Simulation summary

2H delafossite AgAlO2, biaxially strained by +4.5% in the (0001) plane | DFT-PBEsol | lattice constant a 3.012 Å | lattice constant c 12.02 Å | density 5.871 g/cm³ | mean distance to the nearest neighbour 1.997 Å | shortest distance from Al to its first shell of neighbours 1.968 Å | longest distance from Al to its first shell of neighbours 1.968 Å; vs experiment: unstrained AgAlO2 (P63/mmc): a = 2.896, c = 12.219 Å (structure determination)
EuVSe4 (I4_1/amd) | DFT-PBEsol | energy of formation -0.88 eV/atom
cubic GaP | PBE+SOC | volume 21.2 Å³/atom; vs experiment: volume 20.24 Å³/atom (diffraction)
LiCrTiO4 (Imma), biaxially strained by +1.6% in the (010) plane | DFT-PBEsol | volume 10.3 Å³/atom